Simulation summary

With HSE06 hybrid DFT, we obtain for a neutral cesium vacancy (VCs) (11-fold site) in MnCs3I5 (space group No. 140) (36-atom supercell) a calculated largest eigenvalue gap in the neighborhood of the Fermi level of 4.304 eV, a calculated electronic gap between occupied and empty levels of 0.000 eV, a net magnetic moment of the simulation cell (spin only) of 19 μ_B and a largest local magnetic moment (spin contribution) of 4.584 μ_B.
Calculations on hexagonal Ga2S3 (space group P61) with DD-RSH-CAM yield a calculated largest eigenvalue gap in the neighborhood of the Fermi level of 3.500 eV and a calculated electronic gap between occupied and empty levels of 3.500 eV. In experiments on Ga2S3 (monoclinic, Cc), the band gap is 3.05 eV (single crystal, 300 K, thermoreflectance).
With HSE06 hybrid DFT, we obtain for a neutral potassium vacancy (VK) in CdK2N12 (space group No. 12) (45-atom supercell) a calculated largest eigenvalue gap in the neighborhood of the Fermi level of 4.024 eV, a calculated electronic gap between occupied and empty levels of 0.000 eV and a largest local magnetic moment (spin contribution) of 0.045 μ_B.
Calculations on Cd4Mg2S5Se (space group No. 8) with DFT (PBEsol) yield a calculated largest eigenvalue gap in the neighborhood of the Fermi level of 1.560 eV and a calculated electronic gap between occupied and empty levels of 1.560 eV.
Calculations on Sn2Ge2STe3 (space group No. 6) with rVV10 yield a calculated largest eigenvalue gap in the neighborhood of the Fermi level of 0.423 eV and a calculated electronic gap between occupied and empty levels of 0.423 eV.
With evGW@r2SCAN, we obtain for In2ZnSiO6 (space group No. 148) a calculated largest eigenvalue gap in the neighborhood of the Fermi level of 3.774 eV and a calculated electronic gap between occupied and empty levels of 3.774 eV.
With evGW@r2SCAN, we obtain for Re substituting for Al (4-fold site) in theta-Al2O3 (space group C2/m) (12.5% Re) a calculated largest eigenvalue gap in the neighborhood of the Fermi level of 3.907 eV and a calculated electronic gap between occupied and empty levels of 3.907 eV. Measurements on undoped Al2O3 (θ, C2/m) find a band gap of 7.4 eV.
Calculations on Hg2Cd2MgTe5 (space group No. 8) with HSE06 hybrid DFT yield a calculated largest eigenvalue gap in the neighborhood of the Fermi level of 0.838 eV and a calculated electronic gap between occupied and empty levels of 0.838 eV.
With HSE06+D3(BJ), we obtain for Sn3HfSSe7 (space group No. 156) a calculated largest eigenvalue gap in the neighborhood of the Fermi level of 1.190 eV and a calculated electronic gap between occupied and empty levels of 1.190 eV.
With HSE06 hybrid DFT, we obtain for Sn substituting for Sb in K4Cu2SbBi (space group Amm2) (1 in 4) a calculated largest eigenvalue gap in the neighborhood of the Fermi level of 0.377 eV and a calculated electronic gap between occupied and empty levels of 0.000 eV.
With HISS, we obtain for trirutile-type nickel tantalate a calculated largest eigenvalue gap in the neighborhood of the Fermi level of 5.123 eV, a calculated electronic gap between occupied and empty levels of 5.123 eV and a largest local magnetic moment (spin contribution) of 1.781 μ_B. When NiTa2O6 (P42/mnm) is measured, the ordered moment is 1.6 μB (for Ni, 1.5 K, neutron powder diffraction).
Calculations on ZrAg2Rb2Se2Te2 (space group No. 5) with HSE03 yield a calculated largest eigenvalue gap in the neighborhood of the Fermi level of 2.217 eV and a calculated electronic gap between occupied and empty levels of 2.217 eV.
Calculations on a neutral O vacancy (site 2 of 2) in LaCu2InO4 (space group P-3m1) (32-atom cell) with MVS yield a calculated largest eigenvalue gap in the neighborhood of the Fermi level of 1.507 eV and a calculated electronic gap between occupied and empty levels of 1.507 eV.
With HSE06 hybrid DFT, we obtain for nitrogen on the carbon site (NC) (site 1 of 4) in Si8C7Ge (space group No. 38) (on 1 of 14 sublattice sites) a calculated largest eigenvalue gap in the neighborhood of the Fermi level of 0.296 eV and a calculated electronic gap between occupied and empty levels of 0.000 eV.
With DFT-LDA, we obtain for a neutral Sr vacancy in Li4SrBi2 (space group R-3m) (49-atom cell) a calculated largest eigenvalue gap in the neighborhood of the Fermi level of 0.560 eV and a calculated electronic gap between occupied and empty levels of 0.000 eV.
With DD-RSH-CAM, we obtain for Se substituting for Be in orthorhombic BeSiN2 (space group Pna21) (25% Se) a calculated largest eigenvalue gap in the neighborhood of the Fermi level of 3.505 eV and a calculated electronic gap between occupied and empty levels of 3.505 eV.
Calculations on strontium on the lanthanum site (SrLa) in double perovskite RuLa2NaO6 (on 1 of 8 sublattice sites) with HSE06 hybrid DFT (remark: not the ground state; doubtful) yield a calculated largest eigenvalue gap in the neighborhood of the Fermi level of 1.053 eV.
Calculations on C substituting for Se (site 1 of 2) in epsilon-InSe (space group P-6m2) (1 in 16) with HSE12 (remark: doubtful) yield a calculated largest eigenvalue gap in the neighborhood of the Fermi level of 0.813 eV. In experiments on undoped InSe (P-6m2), the band gap is 1.31 eV (4 K, near-band-edge photoluminescence peak).
Calculations on a neutral nitrogen vacancy (VN) (site 3 of 4) in Hf3Si3N8 (space group No. 5) (28-atom supercell) with HSE06 hybrid DFT yield a calculated largest eigenvalue gap in the neighborhood of the Fermi level of 1.499 eV, a calculated electronic gap between occupied and empty levels of 0.830 eV, a net magnetic moment of the simulation cell (spin only) of 1 μ_B and a largest local magnetic moment (spin contribution) of 0.309 μ_B.
Calculations on sodium manganate(VII) (space group No. 14) with DFT (PBEsol) yield a calculated largest eigenvalue gap in the neighborhood of the Fermi level of 1.964 eV and a calculated electronic gap between occupied and empty levels of 1.964 eV.
Calculations on a neutral chlorine vacancy (Vac_Cl) in vanadium trichloride (space group No. 162) (24-atom supercell) with B3LYP (remark: doubtful) yield a calculated largest eigenvalue gap in the neighborhood of the Fermi level of 0.880 eV. When VCl3 (R-3) is measured, the band gap is 2.08 eV (film, 1 layer, 4.3 K, scanning tunnelling spectroscopy).
Calculations on BiTeO3I (space group P21/c) with evGW@r2SCAN yield a calculated largest eigenvalue gap in the neighborhood of the Fermi level of 4.511 eV and a calculated electronic gap between occupied and empty levels of 4.511 eV.
Calculations on beryllium on the magnesium site (BeMg) in wurtzite magnesium telluride (dopant: Be, 12.5%) with DFT (PBEsol) yield a calculated largest eigenvalue gap in the neighborhood of the Fermi level of 2.260 eV and a calculated electronic gap between occupied and empty levels of 2.260 eV. Experimentally, undoped MgTe (β, wurtzite, P63mc) has a band gap of 3.49 eV (direct).
With GAM, we obtain for sodium on the tantalum site (NaTa) in rhombohedral TaBiBa2O6 (on 1 of 4 sublattice sites) a calculated largest eigenvalue gap in the neighborhood of the Fermi level of 1.690 eV and a calculated electronic gap between occupied and empty levels of 0.000 eV. In experiments on TaBiBa2O6 (R-3), the band gap is 3.2 eV (film, 40 nm, optical absorption).
Calculations on the neutral hydrogen interstitial (H_i) in Han purple (BaCuSi2O6) (space group No. 139) (40-atom supercell) with r2SCAN50 (remark: doubtful) yield a calculated largest eigenvalue gap in the neighborhood of the Fermi level of 6.021 eV.
Calculations on cadmium on the chromium site (CdCr) in CrMnF5 (space group No. 15) (dopant: Cd, 25%) with HSE06 hybrid DFT yield a calculated largest eigenvalue gap in the neighborhood of the Fermi level of 2.647 eV, a calculated electronic gap between occupied and empty levels of 0.254 eV, a net magnetic moment of the simulation cell (spin only) of 28 μ_B and a largest local magnetic moment (spin contribution) of 4.420 μ_B.
With vdW-DF-cx, we obtain for Nb substituting for Zn in rock-salt ZnO (space group Fm-3m) (1 in 16) (remark: doubtful: the moment doesn't fit the electron count, so bands are partly filled on this k-mesh) a calculated largest eigenvalue gap in the neighborhood of the Fermi level of 0.885 eV and a calculated electronic gap between occupied and empty levels of 0.000 eV. When undoped ZnO (P63mc) is measured, the band gap is 3.37 eV (300 K).
With DD-RSH-CAM, we obtain for a neutral oxygen vacancy (Vac_O) (site 1 of 2) in VCa2O3 (space group No. 71) (36-atom supercell) a calculated largest eigenvalue gap in the neighborhood of the Fermi level of 3.037 eV, a calculated electronic gap between occupied and empty levels of 3.037 eV, a net magnetic moment of the simulation cell (spin only) of 0.000 μ_B and a largest local magnetic moment (spin contribution) of 2.506 μ_B.
With DD-RSH-CAM+SOC, we obtain for Zn7CdS6Se2 (space group No. 1) a calculated largest eigenvalue gap in the neighborhood of the Fermi level of 3.291 eV and a calculated electronic gap between occupied and empty levels of 3.291 eV.
Calculations on bromine on the selenium site (BrSe) in Al2CuAsSe2 (space group No. 119) (on 1 of 10 sublattice sites) with HSE06 hybrid DFT yield a calculated largest eigenvalue gap in the neighborhood of the Fermi level of 1.741 eV and a calculated electronic gap between occupied and empty levels of 0.000 eV.
Calculations on a neutral selenium vacancy (VSe) (site 1 of 3) in Sn2Hf2S5Se3 (space group No. 6) (24-atom supercell) with r2SCAN0 yield a calculated largest eigenvalue gap in the neighborhood of the Fermi level of 2.024 eV and a calculated electronic gap between occupied and empty levels of 2.024 eV.
With DD-RSH-CAM, we obtain for Zr3GeO8 (space group No. 121) a calculated largest eigenvalue gap in the neighborhood of the Fermi level of 6.742 eV and a calculated electronic gap between occupied and empty levels of 6.742 eV.